Task: estimate the hybrid DFT (HSE06) result for Al2B3N5 [Cm, monoclinic].
Answer: theoretical band gap 3.80 eV

Q: What does DFT (r2SCAN) give for InBAl2Sb4 [Pm, monoclinic] (remark: doubtful: the gap is so narrow that the bands may be inverted)?
A: The hole mass (harmonic mean over directions) is 0.120 m_e.

Q: What does DFT (PBEsol) give for Sn3C [P3m1]?
A: The theoretical band gap is 0.00 eV.

Task: estimate the HSE06@PBE result for Mg2HgZn3S6 [P3m1, trigonal].
Answer: theoretical smallest direct gap 2.013 eV

Q: What does DFT (r2SCAN) give for cubic double perovskite Sr2CdWO6 [Fm-3m] (at 2 GPa)?
A: The mean electron mass is 2.07 electron masses.

Task: estimate the HSE06@PBE result for a sheet of HfZrS4 (+0.8% uniaxial strain along a shortest lattice vector).
Answer: theoretical smallest direct gap 2.116 eV

As measured, unstrained ZrNi5 (F-43m) has a = 6.708 Å (powder, X-ray diffraction).
Task: estimate the DFT (PBE) result for C15b ZrNi5 (biaxially strained by +2.4% in the (111) plane).
Answer: lattice constant a 6.772 Å, density 8.239 g/cm³, mean distance to the nearest neighbour 2.482 Å, shortest distance from Ni to its first shell of neighbours 2.346 Å, longest distance from Ni to its first shell of neighbours 2.957 Å and strain normal to the (111) plane -1.819 %

Experimentally, unstrained ZnS (sphalerite, F-43m) has a band gap of 3.6 eV (at Γ).
Q: What does DFT (PBE) give for cubic zinc sulfide (biaxially strained by -1% in the (111) plane)?
A: The theoretical band gap is 2.26 eV.

Task: estimate the DFT (PBEsol) result for ZnSnPAs [I2_12_12_1, orthorhombic] (uniaxial strain ∥ [001]: -0.75%).
Answer: volume 23.5 Å³ per atom

Task: estimate the r²SCAN+rVV10 result for Co3SeSn2Te [R3m, rhombohedral].
Answer: net moment 0.52 μB per atom

Q: What does PET-OMat-S (machine-learned potential) give for cubic zirconium nitride?
A: The energy relative to the P63/mmc structure is -46.39 meV/atom.

Task: estimate the DFT-LDA result for LiAlC2O6 [R-3, rhombohedral] (remark: doubtful).
Answer: hole mass (harmonic mean over directions) 3.247 m_e

Q: What does optB88-vdW give for Cd3BeS3Se [R3m, rhombohedral] (shear strain of +4.5% between the [1-100] and [11-20] directions)?
A: The theoretical smallest direct gap is 1.342 eV.

Task: estimate the DFT (PBE) result for PbSnP2 [R3m, rhombohedral].
Answer: density 4.888 g/cm³, mean distance to the nearest neighbour 2.583 Å, lattice constant a 4.064 Å, lattice constant c 27.63 Å and mean distance from the P site to its first shell of neighbours 2.633 Å

Task: estimate the DFT (PBEsol) result for spinel MgRh2O4 [Fd-3m] (-1% biaxial strain in the (111) plane).
Answer: theoretical band gap 1.03 eV

Q: What does rSCAN give for Mo2S3Te [P3m1, trigonal]?
A: The theoretical band gap is 0.32 eV.